The (001) facet of Ti3Cu2Al4 (space group C2/m) (13.5 Å film) was studied in r²SCAN, where its average DOS within approximately ±0.2 eV of the Fermi level equals 0.516 states/eV per atom.
Within PBEsol+D3(BJ), Pb substituting for Na (site 3 of 3) in Na3InCl6 (space group R3) (1 in 9) (remark: doubtful: it includes the strain energy of another functional's geometry) is found to have a substitutional energy of 2.92 eV.
VNi12Ga3 (space group P4/mmm) was studied in MACE-MPA-0 (machine-learned potential), where its formation energy equals -0.30 eV atom⁻¹.
Within PET-MAD-S 1.6 (machine-learned potential), BaSiF6 (space group R-3m) is found to have a volume per atom of 13.1 Å³ per atom. When it is measured, the volume is 13.08 Å³/atom (diffraction).
Within BEEF-vdW, the (100) facet of Fe2Ir (space group C2/m) (12.5 Å film) is found to have an average DOS within approximately ±0.2 eV of the Fermi level of 1.098 states/eV per atom, a degree of spin polarisation around EF of -4.50 % and a largest single-site spin moment (m_max) of 2.944 μB.
Within r2SCAN+SOC, the (001) facet of ZrIr2Si (space group Cmcm) (6.9 Å film) is found to have a work function φ of 4.60 eV.
Within BEEF-vdW, Zn2InAl2 (space group I4/mmm) is found to have an average DOS within approximately ±0.2 eV of the Fermi level of 0.303 states/eV per atom.
Within LDA, the (110) surface of MgTaPt2 (space group P4/mmm) (12.1 Å film) is found to have a calculated band-gap energy of 0.00 eV.
The (100) facet of Ta2Nb (space group I4/mmm) (9.8 Å film) was studied in r2SCAN+SOC, where its average DOS within approximately ±0.2 eV of the Fermi level equals 0.824 states/eV per atom.
Within r²SCAN, MgIn2 (space group C2/c) is found to have a lattice parameter along the a axis of 6.448 Å, a unit-cell parameter b of 6.468 Å, a cell length c of 14.01 Å, a theoretical density of 5.899 g/cm^3, an avg. NN distance rNN of 3.142 Å and a conventional-cell β of 101.8 °.
The (101) facet of MoPt3Cu2 (space group P4/mmm) (10.7 Å film) was studied in vdW-DF (remark: doubtful: it includes the strain energy of another functional's geometry), where its E_surf equals 1.75 J/m^2.
Within HISS+SOC, a neutral vacancy on the Te sublattice in BaGa2Se2Te2 (space group Cccm) (42-atom cell) is found to have a calculated maximum bandgap in the neighbourhood of the Fermi energy of 1.942 eV and a calculated ε(lowest unoccupied) − ε(highest occupied) of 1.942 eV.
HgS (space group Pmn21) was studied in HSE06, where its photon energy at which the absorption coefficient reaches 10 μm⁻¹ equals 2.345 eV, its reflectance (589 nm) equals 29.13 %, its RI at 589 nm equals 3.331, its Im(ñ) at 589 nm equals 0.206, its RI at 193 nm equals 1.730 and its Im(ñ) at 193 nm equals 1.635. Experimentally, HgS (red, hexagonal, P3121) has a refractive index of 2.85 (at 589 nm, lower of two listed values).
Within WC, a Ti dopant on a Nb site in Cs5Nb2S4Cl9 (space group Immm) (1 in 4) is found to have a total magnetic moment per cell of 1 μB and a largest single-site spin moment (m_max) of 0.443 μB.
Within PBEsol, the (100) facet of Co3B (space group Pnma) (7.6 Å film) is found to have an E_surf of 3.22 J/m^2.
A (001) surface slab of Ba2PdGa2 (about 11 Å thick (on the ordered crystal's own axes)) was studied in HSE06, where its average DOS within approximately ±0.2 eV of the Fermi level equals 0.624 states/eV per atom.